When HfSiO4 (I41/amd) is measured, the volume is 10.73 Å³/atom (diffraction). With GAM, we obtain for HfSiO4 (hafnium orthosilicate) in I4_1/amd a cell volume per atom of 10.9 Å³ per atom.